Calculated properties

hexagonal ReUB3 (P63/mmc), point defect La_U, substituted fraction x = 1/6 | DFT-r2SCAN | a-axis lattice constant: 5.102 Å | c: 5.112 Å | ⟨d⟩ from the doped site to its 12 NNs: 2.732 Å | relative change in volume per atom: 1.923 %
triclinic Nb5TaAsP5 (P1) | DFT-r2SCAN | a-axis lattice constant: 3.346 Å | b: 3.358 Å | c: 17.47 Å
chalcopyrite magnesium silicon diphosphide, point defect Ir_Si, substituted fraction x = 1/10 | DFT-r2SCAN | a-axis lattice constant: 5.722 Å | c: 10.18 Å | ⟨d⟩ from the doped site to its 4 NNs: 2.270 Å | relative change in volume per atom: 0.285 %
Ti4Cu2O (Fd-3m) | DFT-r2SCAN | a-axis lattice constant: 11.39 Å; vs experiment: a = 11.435 Å (diffraction)
tetragonal RhTi2Si2 (P4/mbm), point defect Ga_Si, substituted fraction x = 1/12 | DFT-r2SCAN | a-axis lattice constant: 6.129 Å | c: 3.889 Å | ⟨d⟩ from the doped site to its 9 NNs: 2.596 Å | relative change in volume per atom: 0.601 %
BaSr2GaO4F (I4/mcm) | DFT-HSE06 | a-axis lattice constant: 6.908 Å | c: 11.43 Å
monoclinic Cu7Pd5 (C2/m) | DFT-r2SCAN | a-axis lattice constant: 11.11 Å | b: 3.720 Å | c: 8.392 Å | lattice parameter β (conventional cell): 115.9 deg
L12 Ni3Pt, point defect Cu_Ni, substituted fraction x = 1/24 | DFT-r2SCAN | a-axis lattice constant: 3.626 Å | ⟨d⟩ from the doped site to its 12 NNs: 2.579 Å | relative change in volume per atom: 0.220 %
Rh2O3(II)-type aluminum(III) oxide | DFT-HSE06 | a-axis lattice constant: 7.005 Å | b: 4.790 Å | c: 4.930 Å
tetragonal Ga4PAsSb2 (I-4), point defect S_P, substituted fraction x = 1/4 | DFT-r2SCAN | a-axis lattice constant: 5.886 Å | c: 11.63 Å | ⟨d⟩ from the doped site to its 4 NNs: 2.477 Å | relative change in volume per atom: 1.282 %
Ti5Pd (Cmmm), Ta substituting for Ti (site 2 of 3), 1 in 20 | DFT-r2SCAN | a-axis lattice constant: 4.433 Å | b: 13.83 Å | c: 3.229 Å | ⟨d⟩ from the doped site to its 14 NNs: 2.962 Å | relative change in volume per atom: 0.235 %
monoclinic Ag3SbTe4 (C2/m) | DFT-r2SCAN | a-axis lattice constant: 11.76 Å | b: 8.444 Å | c: 4.335 Å
tetragonal GaCu2AgS4 (I-42m) | DFT-r2SCAN | a-axis lattice constant: 5.444 Å | c: 10.39 Å
tetragonal In3Rh4Mg (I4/mmm) | DFT-r2SCAN | a-axis lattice constant: 4.491 Å | c: 12.70 Å
monoclinic CsI4 (P21/c) | DFT-r2SCAN | a-axis lattice constant: 10.40 Å | b: 9.044 Å | c: 11.43 Å | calculated density: 4.337 g cm⁻³ | nearest-neighbor distance averaged over all atoms: 3.093 Å | lattice parameter β (conventional cell): 114.1 deg; vs experiment: a = 10.285, b = 8.981, c = 11.21 Å (single crystal, 296 K, single-crystal X-ray diffraction, on the paper's own axes)
tetragonal Mg4CsAs3 (P4/mmm), point defect Ge_As (8-fold site), substituted fraction x = 1/12 | DFT-r2SCAN | a-axis lattice constant: 4.472 Å | c: 10.80 Å | ⟨d⟩ from the doped site to its 8 NNs: 2.768 Å | relative change in volume per atom: -0.067 %